Computed values

formula, space group, case, theory, remark, result, experiment
CsGaS2-mC16, -, "V(S) (q = 0), 32-site supercell", HSE, -, theoretical largest energy gap near the Fermi level 3.260 eV; theoretical energy separation between the highest filled and lowest empty states 3.260 eV, -
ordered Hf0.25Ti0.75, No. 44, "(100)-oriented surface, 9.0 Å thick", GGA-PBEsol, -, surface formation energy 2.01 J/m², -
Ni, Fm-3m, "(001) surface, 13.9 Å film", GGA-PBE, -, work function φ 4.93 eV, work function = 5.22 eV ((001) face)
InGaS3, No. 161, "(11-20)-oriented surface, 9.5 Å thick", HSE06@PBE, -, theoretical electronic band gap 1.92 eV, bulk InGaS3 (P61): band gap = 2.73 eV (imaging spectroscopic ellipsometry)
Na3CuO2, No. 167, "Pt(Cu), substituted fraction x = 1/4", GGA-PBE, -, lattice parameter a 6.857 Å; cell length c 13.81 Å; average distance from the dopant site to its 2 nearest neighbors 1.948 Å; change in cell volume per atom 2.854 %, -
Sr2PdO3, No. 71, "V(Pd) (q = 0), biaxial ε_∥ = +3.6% on (001), 30 atoms/cell", GGA-PBE, -, average displacement of first-nearest-neighbor atoms away from the defect site 0.192 Å; maximum change in position of a host atom 0.229 Å, -
InGa2AlSb4, No. 160, "(11-20)-oriented surface, 11.0 Å thick", r²SCAN, -, surface formation energy 0.52 J/m², -
BaSe2, C2/c, "(010) surface, 9.6 Å film", LDA, -, VBM depth below vacuum 4.24 eV, -
orthorhombic cobalt ditelluride, -, -, MACE-MPA-0 (machine-learned potential), -, volume per atom 21.8 Å³/atom, volume = 21.60 Å³/atom (diffraction)
ordered chalcopyrite zinc tin diphosphide, -, -, rev-vdW-DF2, -, theoretical minimum direct band gap 0.818 eV, "band gap = 1.6 eV (chalcopyrite, direct, approximate value)"
PdMg3, No. 221, "(111)-oriented surface, 12.0 Å thick", GGA-PBE, doubtful, electronic DOS in a window of about ±0.2 eV centered on the Fermi energy 0.470 states/eV per atom, -
In2GaAl3N6, No. 157, "(10-10)-oriented surface, 9.9 Å thick", GGA-PBE, -, electron affinity 3.95 eV, -